Calculated properties

| Crystal | Space group | System | Method | Remark | Result | experimental value |
|---|---|---|---|---|---|---|
| Bi2CdS4 | C2/m | on the r2SCAN+rVV10 structure | HSE06 | - | theoretical direct band gap 2.14 eV | - |
| L21 Pd₂ZrAl | - | - | vdW-DF-cx | - | formation energy -0.8 eV per atom | - |
| rock-salt CeN | - | - | MS2 | - | spin moment per Ce atom 0.56 Bohr magnetons | - |
| bcc Ta | - | - | BLYP | - | length of lattice vector a 3.353 Å | a = 3.298 Å (cI2) |
| cubic InP | F-43m | - | B3LYP | - | theoretical direct band gap 1.27 eV | band gap 1.35 eV (300 K) |
| KAsSe₂ | Cc | - | vdW-DF3-opt2 | - | theoretical direct band gap 1.43 eV | - |
| 2D layered perovskite Cs₃Sb₂I₉ | - | - | optB86b-vdW | - | length of lattice vector a 8.380 Å; c lattice constant 10.360 Å | a = 8.435, c = 10.39 Å (diffraction) |
| C15 TaV₂ | - | - | HSEsol | - | average volume per atom 14 A^3/atom | volume 15.29 Å³/atom (diffraction) |
| Nb₂CAs MAX phase | - | - | MS2 | - | compressional wave velocity vp 7.01 km/s; transverse sound velocity vt 4.03 km/s; ΘD 548 K | Debye temperature 520 K (211 MAX phase, calorimetric) |
| D022 TaAl₃ | - | - | LDA | - | formation energy -0.3 eV per atom | formation enthalpy -95.3 kJ/mol (298 K, Knudsen effusion mass spectrometry) |
| zircon-type ErVO₄ | - | - | HSEsol | - | bulk modulus K 157 GPa | bulk modulus 134 GPa (single crystal, single-crystal XRD in helium) |
| rock-salt TiN | Fm-3m | - | optB88-vdW | - | compressional wave velocity vp 10.0 km/s; transverse sound velocity vt 5.95 km/s; ΘD 922 K | longitudinal speed of sound 9.4 km/s (Brillouin scattering), transverse speed of sound 5.72 km/s (Brillouin scattering), Debye temperature 636 K (rock-salt (B1)) |
| spinel Si₃N₄ | - | - | AM05 | - | average volume per atom 8 A^3/atom | Si3N4 (P63/m): volume 10.39 Å³/atom (200 K, diffraction) |
| defect chalcopyrite ZnGa2S4 | I-4 | on the r2SCAN structure | G0W0@r2SCAN, plus r2SCAN's shift by spin-orbit coupling | - | theoretical direct band gap 3.96 eV | - |
| Th3P4-type Hf₃N₄ | - | - | PBE0 | - | theoretical band gap 2.6 eV | band gap 1.8 eV (cubic Th3P4 type, nearly direct; spectroscopy combined with theory, soft X-ray spectroscopy) |
| gray As | - | - | BLYP | it relaxed far from the starting structure; from a calculation that gave no moduli | elastic constant C11 46.1 GPa; elastic constant C12 8.6 GPa; elastic constant C13 0.0 GPa; elastic constant C33 0.1 GPa; elastic constant C44 0.0 GPa; elastic constant C66 18.8 GPa | C11 130 GPa (trigonal, single crystal, 298 K), C12 19.7 GPa (α-As), C13 62.3 GPa (α-As), C33 59.1 GPa (α-As), C44 22.6 GPa (α-As), C66 50 GPa (single crystal, ultrasonic pulse echo) |
| YbCl₂ | Pbca | - | PBEsol | - | formation energy -2.3 eV per atom | formation enthalpy -191.1 kcal/mol (298 K) |
| Bi2MoO6 | P21/c | - | PBE0 | - | theoretical band gap 4.8 eV | Bi2MoO6 (orthorhombic Aurivillius, Pca21): band gap 2.54 eV (powder, UV-vis diffuse reflectance) |
| ReSi | P2₁3 | - | MS2 | - | average volume per atom 13 A^3/atom | volume 13.61 Å³/atom (diffraction) |
| Na2Ga2GeS6 | Fdd2 | - | PBE | - | length of lattice vector a 12.652 Å; b 22.982 Å; c lattice constant 7.461 Å | a = 12.405, b = 22.73, c = 7.274 Å (293 K, diffraction, on the paper's own axes) |
| ThOS | P4/nmm | - | AM05 | - | length of lattice vector a 3.939 Å; c lattice constant 6.708 Å | a = 3.963, c = 6.747 Å (tetragonal) |
| α-quartz-type GaAsO₄ | P3₁21 | - | optB88-vdW | - | formation energy -1.6 eV per atom | formation enthalpy -240.6 kcal/mol (298 K) |
| CaCuP₂O₇ | P2₁/c | at the r2SCAN+D4 geometry | HSE06 | on the structure from r²SCAN+D4, of the electrons alone, at long wavelengths | real part of the refractive index 1.69; double refraction 0.0586 | - |
| CrCl₂ | Pnnm | - | vdW-DF-cx | - | average volume per atom 22 A^3/atom | volume 22.88 Å³/atom (diffraction) |
| wolframite-type ZnWO₄ | - | at the r²SCAN equilibrium geometry | CAM-B3LYP | - | theoretical direct band gap 7.52 eV | - |
| orthopyroxene MnGeO₃ | - | - | vdW-DF2 | - | formation energy -1.7 eV per atom | - |
| K₂AgIn₃Se₆ | C2/c | - | optB86b-vdW | - | formation energy -0.7 eV per atom | - |
| NaYbS₂ | R-3m | - | rVV10 | - | spin moment per Yb atom 0.55 Bohr magnetons | - |
| double perovskite La₂MgTiO₆ | - | - | PBE | - | average volume per atom 12 A^3/atom | volume 12.10 Å³/atom (diffraction) |
| HoPt2 | Fd-3m | - | LAK | - | formation energy -1.1 eV per atom | - |
| stannite-type Cu₂CoSnS₄ | - | - | vdW-DF-cx | - | average volume per atom 19 A^3/atom | volume 19.63 Å³/atom (diffraction) |
| NiSO₄ | Cmcm | - | HSE06+D3 | D3 may have made this false | spin moment per Ni atom 1.74 Bohr magnetons | ordered moment 2.1 μB (CrVO4 type, for Ni, neutron diffraction) |